Simulation summary

With revTPSS, we obtain for trigonal barium lead telluride (BaPb2Te3) in P-3m1 a hole mass (harmonic mean over directions) of 0.333 m_e.
With r2SCAN meta-GGA, we obtain for orthorhombic intermetallic Nb6Cu3Ag in Amm2 (-1.5% (010) biaxial strain) a longest distance from Ag to its first shell of neighbours of 3.313 Å and a strain normal to the (010) plane of 1.274 %.
With vdW-DF-cx, we obtain for orthorhombic intermetallic MnGa in Cmcm a volume of 13 Å³ per atom.
Calculations on triclinic CuAuCdGeS3Te in P1 (pressure: 1 GPa) with MACE-MPA-0 (machine-learned potential) (remark: without LO-TO splitting) yield a highest zone-center phonon of 310 cm⁻¹.
Calculations on orthorhombic scandium aluminum nitride (ScAlN2) in Pmmn with r2SCAN meta-GGA yield a lattice constant a of 3.007 Å, a lattice constant b of 4.382 Å, a lattice constant c of 6.020 Å, a density of 4.185 g/cm³ and a mean distance to the nearest neighbour of 2.075 Å.
Calculations on tetragonal lanthanum nickel silicide (LaNiSi) in I4_1md with DFT-LDA yield a calculated band gap of 0.0 eV. Measurements on LaNiSi (I41md) find a band gap of 0 eV (a metal, no gap).
With HSE06 hybrid DFT, we obtain for tetragonal intermetallic Mn3Co4Pb in I4/mmm a density of states within about 0.2 eV of the Fermi level of 0.427 states/eV per atom, a spin polarisation near the Fermi level of -35.81 % and a largest spin moment on one atom of 4.172 μB.
Calculations on orthorhombic intermetallic PdPt5Ag2 in Immm (+0.8% uniaxial strain parallel to [001]) with DFT (PBEsol) yield a calculated band gap of 0.0 eV.